BEEF-vdW gives the V-Ag-Zn compound VAgZn$_{6}$ (space group P4/mmm, tetragonal) a volume of 15.2 Å3/atom. PET-OMat-S (machine-learned potential) gives AuSn4InSb4 (space group P2) a volume of 28.0 Å3/atom. LDA gives the Nb-Mo compound Nb$_{5}$Mo$_{3}$ (space group P4/mmm, tetragonal) a volume of 16.4 Å3/atom. LDA gives chromium(VI) fluoride (space group R$\bar{3}$, rhombohedral) ((11$\bar{2}$0) biaxial strain, ε = +0.75%) a volume of 10.9 Å3/atom. r2SCAN+D4 gives boron monoselenide (space group R$\bar{3}$m, rhombohedral) (at 2 GPa) a volume of 15.5 Å3/atom. PBEsol predicts that CrNiF$_{6}$ (chromium nickel fluoride) (space group R$\bar{3}$, rhombohedral) ((0001) biaxial strain, ε = -3%) has a volume of 10.9 Å3/atom. Experimentally, PdSi (Pnma) at ambient pressure has a volume of 14.51 Å³/atom (diffraction). PET-MAD-S 1.6 (machine-learned potential) predicts that PdSi (space group Pm-3m) (at 3 GPa) has a volume of 13.6 Å3/atom. PBEsol predicts that In$_{2}$GaAs$_{3}$ (indium gallium arsenide) (space group C2/m, monoclinic) (at 4 GPa) has a volume of 20.3 Å3/atom. MACE-MPA-0 (machine-learned potential) predicts that Cu$_{3}$InSe$_{6}$ (copper indium selenide) (space group Cmmm, orthorhombic) has a volume of 21.9 Å3/atom. PBEsol predicts that the V-Mo-Ni compound VMoNi$_{4}$ (space group Pmmn, orthorhombic) has a volume of 11.4 Å3/atom. r2SCAN gives HfV$_{3}$Pb$_{2}$C$_{2}$ (hafnium vanadium lead carbide) (space group P3m1, trigonal) a volume of 15.2 Å3/atom. PBEsol gives CdHg$_{2}$Zn$_{2}$Se$_{5}$ (cadmium mercury zinc selenide) (space group R3m, rhombohedral) a volume of 26.0 Å3/atom. HSE06 gives Pb$_{2}$ScBiO$_{6}$ (lead scandium bismuth oxide) (space group R$\bar{3}$, rhombohedral) a volume of 14.1 Å3/atom. PBEsol predicts that YAgSn$_{2}$S$_{4}$ (yttrium silver tin sulfide) (space group P2/m, monoclinic) has a volume of 22.2 Å3/atom. GFN1-xTB (tight binding) gives NiCo3Si8 (space group Cmmm) a volume of 13.9 Å3/atom. PBEsol predicts that YScNb$_{2}$Si$_{2}$ (yttrium scandium niobium silicide) (space group Ima2, orthorhombic) has a volume of 19.1 Å3/atom.